{"compound": "GaInCu₂Se₄", "space_group": "I-4", "method": "DFT-PBEsol", "volume [Å³ per atom]": 24}
{"compound": "XeF₄", "space_group": "I4/m", "method": "PET-MAD-S 1.6+D3(BJ) (machine-learned potential)", "volume [Å³ per atom]": 15}
{"compound": "TiSn2Pt2Se10", "space_group": "C2/m", "system": "at 6 GPa", "method": "rev-vdW-DF2", "volume [Å³ per atom]": 21}
{"compound": "C₄F₄S₃", "space_group": "P-1", "method": "HSE06+D3(BJ)", "volume [Å³ per atom]": 16}
{"compound": "Cu₅Ni", "space_group": "Cmmm", "system": "at a pressure of 2.5 GPa", "method": "DFT-PBEsol", "volume [Å³ per atom]": 11}
{"compound": "TiO₂", "space_group": "P6₂22", "system": "starting from the P3221 structure", "method": "DFT-PBEsol", "volume [Å³ per atom]": 20, "observed": "TiO2 (P42/mnm): volume = 10.41 Å³/atom (diffraction)"}
{"compound": "SnCaS₂", "space_group": "R-3m", "method": "DFT-PBEsol", "volume [Å³ per atom]": 24}
{"compound": "ThCr2Si2-type Pd₂BaAs₂", "system": "at a pressure of 1.5 GPa", "method": "OFR2", "volume [Å³ per atom]": 20}
{"compound": "Bi₂BaO₄", "space_group": "Fd-3m", "method": "MACE-MPA-0 (machine-learned potential)", "volume [Å³ per atom]": 20}
{"compound": "SnPAs2", "space_group": "R3m", "method": "r²SCAN+rVV10", "volume [Å³ per atom]": 23}
{"compound": "CdSbP", "space_group": "C2", "method": "r²SCANh", "volume [Å³ per atom]": 27}
{"compound": "NiCoMn₅", "space_group": "R3m", "system": "biaxial ε∥ = -2%, (0001) plane", "method": "MEAM (force field)", "volume [Å³ per atom]": 12}
{"compound": "Tl₃La₄", "space_group": "R-3", "method": "HISS", "volume [Å³ per atom]": 33}
{"compound": "Pd₂Ti₂SiGe", "space_group": "P2₁/m", "system": "at a pressure of 8 GPa", "method": "DFT-HSE06", "volume [Å³ per atom]": 14}
{"compound": "AlRhTa₄", "space_group": "I422", "method": "optB86b-vdW", "volume [Å³ per atom]": 17}
{"compound": "Mo₂TiSiN₂", "space_group": "P4mm", "method": "DFT-r2SCAN", "volume [Å³ per atom]": 12}
{"compound": "Ga₈N₇Sb", "space_group": "I-42m", "method": "PET-OMat-S (machine-learned potential)", "volume [Å³ per atom]": 14}
{"compound": "As₄Se₂S₃", "space_group": "C2/c", "system": "under uniaxial strain of -3.6% in the [100] direction", "method": "rev-vdW-DF2", "volume [Å³ per atom]": 24}
{"compound": "Ni₆PtCoSi₈", "space_group": "Pm", "system": "biaxial ε∥ = -2%, (001) plane", "method": "GFN1-xTB (tight binding)", "remark": "doubtful: it relaxed to a cell whose proportions differ from the given one's by over 8%", "volume [Å³ per atom]": 14}
{"compound": "Sc3CoAg2", "space_group": "P4/mmm", "system": "+0.75% biaxial strain in the (001) plane", "method": "DFT-PBEsol", "volume [Å³ per atom]": 18}
{"compound": "FePd4Co4", "space_group": "C2/m", "method": "DFT-r2SCAN", "volume [Å³ per atom]": 13}
{"compound": "Hf5ZrC2", "space_group": "C2", "method": "SevenNet-0 (machine-learned potential)", "volume [Å³ per atom]": 19}
{"compound": "Al₄CuIr₅", "space_group": "P4/mmm", "method": "PET-OMat-S (machine-learned potential)", "volume [Å³ per atom]": 14}
{"compound": "Al₂CuIr", "space_group": "Cmme", "system": "under uniaxial strain of -2.4% in the [010] direction", "method": "DFT-r2SCAN", "volume [Å³ per atom]": 13}